DFT results

SnScGeSbSe5 [P3m1, trigonal], ε_biax = +1% in the (0001) plane
functional: optB88-vdW
calculated smallest direct gap: 0.711 eV

Li2PdO2 (lithium palladium oxide) [Immm, orthorhombic]
functional: rSCAN
calculated smallest direct gap: 2.108 eV

W2SSe3 [P-6m2, hexagonal], ordered, space group P-6m2, 15% unlike pairs
functional: LDA
calculated smallest direct gap: 0.761 eV

TaVO5 (tantalum vanadium oxide) [P2/m, monoclinic], ε_biax = +2% in the (001) plane
functional: HSEsol
calculated smallest direct gap: 2.537 eV

GeSc4Te7 [P-3m1, trigonal], ε_biax = -0.8% in the (0001) plane
functional: PBE
calculated smallest direct gap: 1.042 eV

InAlO3 (indium aluminum oxide) [P6_3/mmc, hexagonal]
functional: LDA
calculated smallest direct gap: 2.606 eV

Rb3LiO2 (rubidium lithium oxide) [Pn-3m, cubic]
functional: HSE06
calculated smallest direct gap: 2.309 eV

zirconium titanate (ZrTiO4) [I-4m2, tetragonal], ε_biax = +1% in the (001) plane
functional: WC
calculated smallest direct gap: 2.405 eV
experiment: unstrained ZrTiO4 (alloy, Pbcn): band gap = 3.65 eV (diffuse reflectance at room temperature)

TiPtSi (titanium platinum silicide) [F-43m, cubic], ε_[001] = +0.5%, uniaxial
functional: B3LYP
calculated smallest direct gap: 2.981 eV

yttrium tantalate (YTaO4) [P-4m2, tetragonal]
functional: r2SCAN
calculated smallest direct gap: 3.238 eV
experiment: YTaO4 (C2/c): band gap = 5.0 eV (transmittance)

Y2In3N5 (yttrium indium nitride) [I4/mmm, tetragonal]
functional: PBEsol
calculated smallest direct gap: 0.653 eV

ZnMgSiO4 [C2/m, monoclinic], ε_[010] = -3%, uniaxial
functional: HSE06@PBE
calculated smallest direct gap: 5.385 eV